Computed values

Task: estimate the r2SCAN+rVV10 result for ZrGe2O6 [P42/mnm].
Answer: theoretical density 5.89 g/cm³, energy relative to the most stable decomposition products 130 meV atom⁻¹ and cohesive energy of the solid 5.89 eV per atom

Q: What does r2SCAN+rVV10 give for AlInMgS4 [P4122] (temperature: 300)?
A: The lattice thermal conductivity along [001] at 300 K obtained by solving the BTE with r2SCAN force constants is 6.57 W/m·K.

Task: estimate the r²SCAN result for Ag2InGaO4 [P-3m1].
Answer: theoretical density 7.23 g/cm³, energy relative to the most stable decomposition products 49 meV atom⁻¹ and cohesive energy of the solid 4.08 eV per atom

Task: estimate the r2SCANh result for Bi3LiO6 [P21/c].
Answer: formation energy -1.24 eV per atom

Task: estimate the r2SCAN+rVV10 result for 2H beta-GaSe.
Answer: lattice contribution to the thermal conductivity along a at 300 K (Boltzmann transport, r2SCAN functional) 26.56 W/m·K, κL along b at 300 K (r2SCAN, phonon BTE) 26.56 W/m·K, lattice thermal conductivity along [001] at 300 K obtained by solving the BTE with r2SCAN force constants 1.76 W/m·K, phonon mean-free-path at a normalised accumulated thermal conductivity of 0.5 at 300 K (Peierls–Boltzmann equation, r²SCAN) 136.3 nm, mean κ_lat at 300 K with no phonon–isotope scattering (r2SCAN phonon BTE) 19.26 W/m·K and four-phonon contribution to the total scattering rate of heat-carrying phonons at 300 K (BTE, r2SCAN) 9.7 %
In the lab, GaSe (P-6m2) shows a thermal conductivity of 16.2 W/(m K) (single crystal, in the basal plane, 300 K, read from curves of Guseinov & Rasulov 1966) and a thermal conductivity of 2 W/(m K) (single crystal, along c, 300 K, read from curves of Guseinov & Rasulov 1966).

Q: What does r2SCAN+rVV10 give for SnHgAg2Te4 [I-4] (temperature: 300)?
A: The four-phonon contribution to the total scattering rate of heat-carrying phonons at 300 K (BTE, r2SCAN) is 36.6 % and the phonon mean-free-path at a normalised accumulated thermal conductivity of 0.5 at 300 K (Peierls–Boltzmann equation, r²SCAN) is 17.7 nm.

Task: estimate the r²SCAN result for Pb2Ni3S2 [R-3m].
Answer: net magnetic moment μ 0.00 μ_B/atom

Q: What does r²SCAN give for Al4Ru2Th3 [P-6]?
A: The shear modulus G is 41 GPa and the Young's modulus E is 108 GPa.